According to optB88-vdW, the rubidium aluminum selenide RbAlSe$_{2}$ (space group I4/mcm) has an average volume per atom of 28.2 Å³ per atom.
According to DFT-HSE06, the scandium tin telluride ScSnTe (space group P4/nmm) (+1% biaxial strain in the (001) plane) has an average volume per atom of 25.5 Å³ per atom.
According to PET-OMat-S (machine-learned potential), the Mo-Ag compound MoAg$_{3}$ (space group Pmmm) has an average volume per atom of 17.2 Å³ per atom.
According to PET-MAD-S 1.6 (machine-learned potential), cubic Na$_{3}$Sb (+2.25% biaxial strain in the (001) plane) has an average volume per atom of 26.0 Å³ per atom. As measured, unstrained Na3Sb (P63/mmc) has a volume of 29.48 Å³/atom (diffraction).
According to vdW-DF-cx, the Ca-Ag-Ga compound CaAg$_{2}$Ga (space group R$\bar{3}$m) (remark: doubtful: it relaxed to a cell whose proportions differ from the given one's by over 8%) has an average volume per atom of 20.5 Å³ per atom.
At the PET-OMAD-S (machine-learned potential) level, the beryllium mercury selenide BeHg$_{4}$Se$_{5}$ (space group I$\bar{4}$) (-1% biaxial strain in the (001) plane) shows an average volume per atom of 25.6 Å³ per atom.
According to DFT-r2SCAN, CdSnSb2 (space group I-42d) (+2.4% biaxial strain in the (100) plane) has an average volume per atom of 35.7 Å³ per atom.
According to DFT-r2SCAN, Zn$_{3}$SSe$_{2}$ (space group Imm2) has an average volume per atom of 21.6 Å³ per atom.
According to DFT-HSE06, SrZnCuGe2 (space group I-4m2) has an average volume per atom of 19.5 Å³ per atom.
According to DFT-r2SCAN, Hf$_{3}$Si$_{3}$N$_{8}$ (space group R$\bar{3}$m) has an average volume per atom of 10.7 Å³ per atom.
At the DFT-r2SCAN level, Ge$_{2}$N$_{2}$O (space group Imm2) shows an average volume per atom of 13.8 Å³ per atom. As measured, Ge2N2O (Cmc21) has a volume of 13.68 Å³/atom (diffraction).
At the r²SCAN+rVV10 level, CoMo3 (space group Immm) (+1% uniaxial strain along [001]) shows an average volume per atom of 14.6 Å³ per atom.